First-principles data

In experiments on AgInSe2 (I-42d) at ambient pressure, the volume is 27.27 Å³/atom (diffraction). PBE+D4 predicts that chalcopyrite silver indium selenide [I-42d, #122] (at 6 gigapascals) has a volume of 25.5 Å³/atom.
PBE predicts that LuTiSeO<sub>6</sub> [P312, #149] (at 8 gigapascals) has a volume of 11.2 Å³/atom.
PBE predicts that YAlN<sub>2</sub> [R-3m, #166] has a volume of 11.6 Å³/atom.
PBE predicts that MgZnO<sub>2</sub> [P3m1, #156] (biaxially strained by +2% in the (0001) plane) has a volume of 12.5 Å³/atom.
r2SCAN gives SnGeSi [Pmm2, #25] ([001] axis strained uniaxially by -1.5%) a volume of 25.4 Å³/atom.
PET-MAD-S 1.6+D3(BJ) (machine-learned potential) predicts that In<sub>4</sub>Se<sub>3</sub>S [P3m1, #156] (biaxially strained by +0.75% in the (0001) plane) has a volume of 28.9 Å³/atom.
PET-OMat-S (machine-learned potential) gives titanium monosilicide (TiSi) [Cmmm, #65] a volume of 14.6 Å³/atom.
PBE+D3(BJ) gives MoSeTe [P-6m2, #187] (biaxially strained by -1.5% in the (0001) plane) a volume of 21.3 Å³/atom.
PET-OMAD-S (machine-learned potential) gives Ga<sub>3</sub>Al<sub>2</sub>N<sub>4</sub>As [R3m, #160] a volume of 13.2 Å³/atom.
MACE-MPA-0 (machine-learned potential) predicts that CoPd2Pt [Cm] has a volume of 14.6 Å³/atom.
PET-OMat-S (machine-learned potential) gives Ta<sub>2</sub>CrMoP<sub>4</sub> [P3m1, #156] a volume of 14.7 Å³/atom.
rigid-ion Morse (force field) gives TiSi<sub>2</sub>GeO<sub>8</sub> [P-1, #2] (at 8 gigapascals) a volume of 8.9 Å³/atom.
PBE predicts that Hf<sub>2</sub>Sn<sub>2</sub>PI [P4mm, #99] has a volume of 22.8 Å³/atom.
PET-OMat-S (machine-learned potential) gives Eu<sub>3</sub>PBi [P-6m2, #187] a volume of 40.0 Å³/atom.
As measured, Ni (Fm-3m) has a volume of 10.94 Å³/atom (diffraction). rSCAN predicts that nickel (Ni) has a volume of 10.5 Å³/atom.
PBEsol predicts that D019 Ti<sub>3</sub>Sn [P6<sub>3</sub>/mmc, #194] (at 9 gigapascals) has a volume of 16.3 Å³/atom.